Simulation summary

Task: estimate the PBE result for MgZnO$_2$ in #160 (biaxially strained by +0.8% in the (0001) plane).
Answer: lattice constant a 3.297 Å, lattice constant c 15.82 Å, density 4.071 g/cm³, mean distance to the nearest neighbour 1.997 Å, shortest distance from O to its first shell of neighbours 1.995 Å and longest distance from O to its first shell of neighbours 2.020 Å

Task: estimate the PBE+D3(BJ) result for MgSnO$_2$ in #99 (2 GPa).
Answer: lattice constant a 3.846 Å, lattice constant c 4.289 Å, density 4.580 g/cm³, mean distance to the nearest neighbour 2.051 Å, shortest distance from Sn to its first shell of neighbours 2.206 Å and longest distance from Sn to its first shell of neighbours 2.206 Å

Task: estimate the PBEsol result for CeLaZn$_4$ in #44 (biaxially strained by +0.75% in the (001) plane).
Answer: lattice constant a 4.583 Å, lattice constant b 7.382 Å, lattice constant c 7.288 Å, density 7.280 g/cm³, mean distance to the nearest neighbour 2.730 Å and shortest distance from La to its first shell of neighbours 3.097 Å

Q: What does PBEsol give for Mg3HgZn2O6 in Cm?
A: The lattice constant a is 17.43 Å, the lattice constant b is 3.297 Å, the lattice constant c is 5.299 Å, the density is 5.457 g/cm³, the mean distance to the nearest neighbour is 1.987 Å and the β of the conventional cell is 90.50 °.

Q: What does PBE give for Cd$_2$AsCl in #156 (biaxially strained by -1.2% in the (0001) plane)?
A: The lattice constant a is 4.438 Å, the lattice constant c is 7.136 Å, the density is 4.572 g/cm³, the mean distance to the nearest neighbour is 2.631 Å, the shortest distance from As to its first shell of neighbours is 2.567 Å and the longest distance from As to its first shell of neighbours is 2.578 Å.

Task: estimate the PBE result for hexagonal lithium iodate (biaxially strained by -1% in the (0001) plane).
Answer: lattice constant a 5.467 Å, lattice constant c 5.288 Å, density 4.412 g/cm³, mean distance to the nearest neighbour 1.886 Å, shortest distance from I to its first shell of neighbours 1.836 Å and longest distance from I to its first shell of neighbours 1.836 Å
Experimentally, unstrained LiIO3 (P63) has a = 5.478, c = 5.17 Å (diffraction) and a density of 4.47 g/cm³ (single crystal).

Task: estimate the PBE result for DyMn3CoC in P6/mmm.
Answer: lattice constant a 5.108 Å and lattice constant c 6.844 Å

Q: What does PBE give for LaOH in Fddd (at 3 GPa)?
A: The lattice constant a is 7.582 Å, the lattice constant b is 9.376 Å, the lattice constant c is 11.46 Å, the density is 5.083 g/cm³, the mean distance to the nearest neighbour is 2.376 Å and the shortest distance from H to its first shell of neighbours is 2.372 Å.

Task: estimate the PBEsol result for PtPdTe4 in C2/m (-1.6% biaxial strain in the (001) plane).
Answer: lattice constant a 12.18 Å, lattice constant b 3.973 Å, lattice constant c 7.065 Å, density 9.488 g/cm³, mean distance to the nearest neighbour 2.686 Å and shortest distance from Pd to its first shell of neighbours 2.692 Å

Q: What does r²SCAN give for Sn$_2$Ge$_5$Si in #160?
A: The lattice constant a is 4.153 Å, the lattice constant c is 40.84 Å, the density is 5.133 g/cm³ and the mean distance to the nearest neighbour is 2.503 Å.

Q: What does PBEsol give for Al$_2$PAs in #160 (biaxially strained by +3% in the (0001) plane)?
A: The lattice constant a is 4.060 Å, the lattice constant c is 19.01 Å, the density is 2.934 g/cm³, the mean distance to the nearest neighbour is 2.414 Å, the shortest distance from P to its first shell of neighbours is 2.374 Å and the longest distance from P to its first shell of neighbours is 2.446 Å.

Q: What does PBE+U give for CsCo$_2$F$_5$ in #74?
A: The lattice constant a is 6.726 Å, the lattice constant b is 7.600 Å and the lattice constant c is 10.70 Å.

Task: estimate the PBE result for Nd$_3$Mn$_4$Cu$_4$ in #63.
Answer: lattice constant a 11.19 Å, lattice constant b 7.441 Å and lattice constant c 10.11 Å

Q: What does PBE give for SnSi$_7$C$_8$ in #160 (-1% uniaxial strain parallel to [0001])?
A: The lattice constant a is 3.162 Å, the lattice constant c is 61.54 Å, the density is 3.846 g/cm³, the mean distance to the nearest neighbour is 1.890 Å, the shortest distance from Si to its first shell of neighbours is 1.836 Å and the longest distance from Si to its first shell of neighbours is 1.925 Å.

Q: What does PBE give for Co$_2$Al$_{13}$Cd in #38 (biaxially strained by -0.5% in the (001) plane)?
A: The lattice constant a is 8.505 Å, the lattice constant b is 5.255 Å, the lattice constant c is 11.81 Å, the density is 3.655 g/cm³, the mean distance to the nearest neighbour is 2.539 Å and the shortest distance from Co to its first shell of neighbours is 2.433 Å.

Task: estimate the PBEsol result for Pt$_2$GeSi in #31 (10 GPa).
Answer: lattice constant a 3.580 Å, lattice constant b 5.610 Å, lattice constant c 5.902 Å, density 13.75 g/cm³, mean distance to the nearest neighbour 2.443 Å and shortest distance from Si to its first shell of neighbours 2.409 Å

Task: estimate the r²SCAN result for PtCu$_5$ in #12.
Answer: lattice constant a 10.75 Å, lattice constant b 2.692 Å, lattice constant c 5.231 Å, density 11.60 g/cm³, mean distance to the nearest neighbour 2.522 Å and β of the conventional cell 104.0 °

Q: What does PBE give for Ge$_2$BiSb$_3$Te$_8$ in #160 (biaxially strained by -0.5% in the (0001) plane)?
A: The lattice constant a is 4.310 Å, the lattice constant c is 80.81 Å, the density is 6.670 g/cm³, the mean distance to the nearest neighbour is 3.019 Å, the shortest distance from Bi to its first shell of neighbours is 3.079 Å and the longest distance from Bi to its first shell of neighbours is 3.353 Å.

Q: What does r²SCAN give for rock-salt InAs in Fm-3m (+1.6% biaxial strain in the (111) plane)?
A: The lattice constant a is 5.719 Å, the density is 6.741 g/cm³, the mean distance to the nearest neighbour is 2.860 Å, the shortest distance from In to its first shell of neighbours is 2.860 Å, the longest distance from In to its first shell of neighbours is 2.860 Å and the strain normal to the (111) plane is -1.535 %.
Experimentally, unstrained InAs (cubic, F-43m) has a density of 5.67 g/cm³ (298 K).

Q: What does r2SCAN+rVV10 give for CaSn$_2$ZnSe$_4$ in #99 (2 GPa)?
A: The lattice constant a is 5.030 Å, the lattice constant c is 7.768 Å, the density is 5.567 g/cm³, the mean distance to the nearest neighbour is 2.705 Å and the mean distance from the Se site to its first shell of neighbours is 2.734 Å.

Q: What does PBEsol give for Zr3Mo3Si2 in R32?
A: The lattice constant a is 7.245 Å, the lattice constant c is 8.770 Å, the density is 7.719 g/cm³, the mean distance to the nearest neighbour is 2.607 Å, the shortest distance from Mo to its first shell of neighbours is 2.552 Å and the longest distance from Mo to its first shell of neighbours is 3.166 Å.

Task: estimate the r²SCAN result for antiperovskite Sr$_3$NBi.
Answer: lattice constant a 5.230 Å, density 5.639 g/cm³ and mean distance to the nearest neighbour 2.832 Å
In experiments on Sr3NBi (Pm-3m), a = 5.207 Å (cubic antiperovskite).

Q: What does r²SCAN give for Mg$_2$Zn$_2$SeTe$_3$ in #42 (-1% uniaxial strain parallel to [100])?
A: The lattice constant a is 8.578 Å, the lattice constant b is 8.724 Å, the lattice constant c is 12.48 Å, the density is 4.561 g/cm³, the mean distance to the nearest neighbour is 2.579 Å and the shortest distance from Zn to its first shell of neighbours is 2.501 Å.

Task: estimate the PBEsol result for Ni$_2$GaBi in #26 (-1.2% uniaxial strain parallel to [001]).
Answer: lattice constant a 3.717 Å, lattice constant b 6.037 Å, lattice constant c 5.645 Å, density 10.38 g/cm³, mean distance to the nearest neighbour 2.447 Å and shortest distance from Bi to its first shell of neighbours 2.612 Å

Task: estimate the PBEsol result for ScTaSbP in P-6m2 (+1.2% uniaxial strain along [0001]).
Answer: lattice constant a 3.706 Å, lattice constant c 26.37 Å, density 8.017 g/cm³, mean distance to the nearest neighbour 2.609 Å, shortest distance from Sc to its first shell of neighbours 2.582 Å and longest distance from Sc to its first shell of neighbours 2.586 Å

Task: estimate the PBEsol result for GaAl$_3$N$_4$ in #6.
Answer: lattice constant a 5.044 Å, lattice constant b 3.130 Å, lattice constant c 5.418 Å, density 4.013 g/cm³, mean distance to the nearest neighbour 1.897 Å and β of the conventional cell 90.03 °

Task: estimate the PBE result for In$_3$As$_2$Sb in #44 (-1% uniaxial strain parallel to [100]).
Answer: lattice constant a 4.441 Å, lattice constant b 13.45 Å, lattice constant c 6.361 Å, density 5.385 g/cm³, mean distance to the nearest neighbour 2.708 Å and shortest distance from Sb to its first shell of neighbours 2.826 Å

Q: What does r2SCAN+D3(BJ) give for W$_2$MoS$_6$ in #156?
A: The lattice constant a is 3.170 Å, the lattice constant c is 18.55 Å, the density is 6.750 g/cm³, the mean distance to the nearest neighbour is 2.403 Å, the shortest distance from S to its first shell of neighbours is 2.400 Å and the longest distance from S to its first shell of neighbours is 2.405 Å.

Q: What does PBEsol give for GaBP$_2$ in #115 (5 GPa)?
A: The lattice constant a is 3.422 Å, the lattice constant c is 5.075 Å, the density is 3.980 g/cm³, the mean distance to the nearest neighbour is 2.074 Å, the shortest distance from Ga to its first shell of neighbours is 2.263 Å and the longest distance from Ga to its first shell of neighbours is 2.263 Å.

Q: What does PBE+U give for GeCr$_2$O$_4$ in #24?
A: The lattice constant a is 5.832 Å, the lattice constant b is 10.06 Å and the lattice constant c is 11.77 Å.

Q: What does PBE give for Ti$_5$HfCN$_5$ in #8 (-1% uniaxial strain parallel to [100])?
A: The lattice constant a is 13.24 Å, the lattice constant b is 3.057 Å, the lattice constant c is 6.107 Å, the density is 6.894 g/cm³, the mean distance to the nearest neighbour is 2.101 Å and the shortest distance from Hf to its first shell of neighbours is 2.185 Å.

Task: estimate the PBE result for WMo$_3$N$_4$ in #187.
Answer: lattice constant a 2.864 Å, lattice constant c 11.46 Å, density 10.77 g/cm³ and mean distance to the nearest neighbour 2.161 Å